Within HSE06 hybrid DFT, Zn₂SeTe [P3m1, #156] is found to have a computed E_gap of 1.5 eV. When ZnSe0.5Te0.5 (alloy, F-43m) is measured, the band gap is 2.3 eV.
Within DFT-LDA, BaSc₂Te₄O₁₂ [P1̄, #2] is found to have a computed direct gap Eg,dir of 3.555 eV.
Within r2SCAN meta-GGA, BaNb₅O₈ [P4/m, #83] is found to have a D(E) averaged from about 0.4 eV below to about 0.4 eV above EF of 0.165 states/eV per atom.
Nb₂TiGeC₄ [P3m1, #156] was studied in vdW-DF3-opt2, where its average volume per atom equals 13 Å³ per atom.
Hf2Zr2Al3 [P6/mmm] (+2% biaxial strain in the (0001) plane, other dimensions held) was studied in MACE-MPA-0 (machine-learned potential), where its E_strained − E_unstrained equals 11.84 meV per atom and its half-trace of the in-plane stress tensor (compression negative) equals 4.601 GPa.
PtAg₃ [P6₃/mmc, #194] (P63/mmc before relaxation) was studied in r2SCAN meta-GGA, where its D(E) averaged from about 0.2 eV below to about 0.2 eV above EF equals 0.268 states/eV per atom and its total-energy difference E − E_I4/mmm equals 130.0 meV per atom.
Ba2GeO4 [P21/c] was studied in SevenNet-0 (machine-learned potential), where its enthalpy of formation equals -2.5 eV per atom.
Within SevenNet-0 (machine-learned potential), FeIn₃ [P4₂/mnm, #136] (remark: doubtful: it relaxed to a cell whose proportions differ from the given one's by over 8%) is found to have a single-crystal elastic constant C44 of 16.86 GPa, a Hill-averaged Poisson ratio of 0.384, a polycrystalline longitudinal sound velocity of 3.154 km s⁻¹, a transverse sound velocity vt of the polycrystalline aggregate of 1.368 km s⁻¹ and a Debye temperature (elastic) of 165.6 K.
Within DFT-LDA, Y₅N [R3̄m, #166] (remark: doubtful: it includes the strain energy of another functional's geometry) is found to have an enthalpy of formation of -0.6 eV per atom.
Rb2PtC6N6 [P-31m] was studied in GGA-PBEsol, where its single-crystal elastic constant C13 equals 13.45 GPa, its single-crystal elastic constant C33 equals 17.28 GPa, its single-crystal elastic constant C44 equals 9.53 GPa, its Hill-averaged Poisson ratio equals 0.351, its polycrystalline longitudinal sound velocity equals 2.942 km s⁻¹ and its transverse sound velocity vt of the polycrystalline aggregate equals 1.411 km s⁻¹.
Within r2SCAN meta-GGA, MgScRhPt [F-43m] is found to have an average volume per atom of 16 Å³ per atom.
Within SevenNet-l3i5 (machine-learned potential), CrPt2Ni [I-4m2] is found to have an average volume per atom of 14 Å³ per atom.
Rh₂Co₃ [Fmmm, #69] (pressure: 5 GPa) was studied in GGA-PBEsol, where its magnetic moment equals 1.2 Bohr magnetons per atom.
Within TPSSh, K₂AlInSb₂ [Cm, #8] is found to have an average volume per atom of 35 Å³ per atom.
Within GGA-PBEsol, RuAgCu2 [P2/m] (+3.6% biaxial strain in the (001) plane, other dimensions held) is found to have a D(E) averaged from about 0.2 eV below to about 0.2 eV above EF of 0.547 states/eV per atom, a mean Fermi speed of 4.343 10⁵ m/s, an E_strained − E_unstrained of 44.07 meV per atom and a half-trace of the in-plane stress tensor (compression negative) of 13.41 GPa.
γ-Si₃N₄ ((111)-plane biaxial strain: +3%, cell clamped out of plane) was studied in GGA-PBEsol, where its computed direct gap Eg,dir equals 2.624 eV. When unstrained Si3N4 (Fd-3m) is measured, the band gap is 4.85 eV (powder, soft X-ray emission and absorption).
Y₃Ge₇ [Cmmm, #65] (biaxial ε∥ = +3.6%, (001) plane) was studied in PET-OMat-S (machine-learned potential), where its E_strained − E_unstrained equals 18.69 meV per atom and its half-trace of the in-plane stress tensor (compression negative) equals 3.727 GPa.
Within HSE06 hybrid DFT, TaIrCu₄ [F4̄3m, #216] is found to have a D(E) averaged from about 0.2 eV below to about 0.2 eV above EF of 0.076 states/eV per atom.
Within MACE-MPA-0 (machine-learned potential), Mg₅Ni₆Al [Immm, #71] (using the Mg₅Pt₆Al cell parameters) is found to have a bulk modulus of 45 GPa.
LaYH₂I₄ [C2/m, #12] was studied in rVV10, where its theoretical density equals 5.366 g/cm3, its mean NN distance equals 2.745 Å, its cell parameter a equals 31.73 Å, its b-axis length equals 4.126 Å, its cell length c equals 7.156 Å and its angle between the a and c axes of the conventional cell equals 103.0 °.
Within M06-SX, ZrPd2In [Fm-3m] is found to have an average volume per atom of 18 Å³ per atom.
C₈H₁₄O₆S₂ [P1̄, #2] was studied in HSE06+D3, where its computed E_gap equals 6.1 eV.
Cu₂HgSiTe₃S [Pc, #7] was studied in HSE06 hybrid DFT, where its average volume per atom equals 26 Å³ per atom.
Within LDA (VWN), MnSe [P3̄m1, #164] (biaxial ε∥ = -1%, (0001) plane) is found to have a magnetic moment of 0.0 Bohr magnetons per atom.
Within GGA-PBEsol, Ba₂GeSe₄ [P2₁/m, #11] ((100)-plane biaxial strain: +3%, cell clamped out of plane) is found to have a directionally averaged hole effective mass (harmonic mean) of 0.433 mₑ, an E_strained − E_unstrained of 10.99 meV per atom and a half-trace of the in-plane stress tensor (compression negative) of 1.849 GPa.
Within GGA-PBEsol, NiAgGa₄ [P4/mmm, #123] (-2% [001] uniaxial strain) is found to have a computed E_gap of 0.0 eV.
Within DFT-LDA, CuGa₄AlTe₈ [P4̄2m, #111] is found to have a computed direct gap Eg,dir of 0.262 eV.
Within optPBE-vdW, InSe [C2/m] is found to have an average volume per atom of 29 Å³ per atom.
Pt4Te3Se5 [Pm] was studied in r2SCAN meta-GGA, where its D(E) averaged from about 0.4 eV below to about 0.4 eV above EF equals 0.347 states/eV per atom.
ScAu₂Zn [Fm3̄m, #225] was studied in PET-MAD-S 1.6 (machine-learned potential), where its enthalpy of formation equals -0.7 eV per atom.
Co₂Ni₂Cu₃ [Imm2, #44] (-1% [001] uniaxial strain) was studied in r2SCAN meta-GGA, where its D(E) averaged from about 0.2 eV below to about 0.2 eV above EF equals 0.730 states/eV per atom, its spin polarisation in the vicinity of the Fermi level equals -59.80 %, its max. atomic spin moment ms equals 2.002 Bohr magnetons, its E_strained − E_unstrained equals 0.842 meV per atom and its uniaxial normal stress (compression negative) equals -2.643 GPa.
Within PET-OMat-S (machine-learned potential), CsRbNiH₄ [I4̄m2, #119] (remark: without LO-TO splitting) is found to have a highest Γ-point phonon frequency of 1773 cm^-1.